Q: What does PBE+D3(BJ) give for Ta4Se7S in Cm, no. 8?
A: The calculated Eg is 0.00 eV.

Q: What does WC give for matlockite (PbFCl)?
A: The calculated Eg is 3.29 eV.
Experiment gives it a band gap of 5.2 eV (single crystal, reflection spectroscopy).

Q: What does HSE06@PBE give for PbHgSe2 in P3m1?
A: The calculated Eg is 0.91 eV.

Task: estimate the PBEsol+D3 result for MgAl2O4 spinel in Fd-3m (-1% biaxial strain in the (001) plane).
Answer: calculated Eg 5.26 eV

Task: estimate the r²SCAN+D3(BJ) result for Hf3Zr2S3Se7 in P3m1, no. 156 (ε_biax = +1.5% in the (0001) plane, all other strains zero).
Answer: calculated Eg 0.76 eV

Q: What does SCAN give for CaTiO3 in P4mm?
A: The calculated Eg is 2.79 eV.
Experiment gives CaTiO3 (Pnma) a band gap of 3.5 eV (approximate value).

Q: What does PBE0 give for Al2AsSb in P-4m2, no. 115 (constrained to the Ga2AsSb lattice)?
A: The calculated Eg is 2.57 eV.

Task: estimate the HSE06@PBE result for LaTaN2F2 in Cmc2_1, no. 36 (+3.38% shear deformation between [001] and [010]).
Answer: calculated Eg 3.84 eV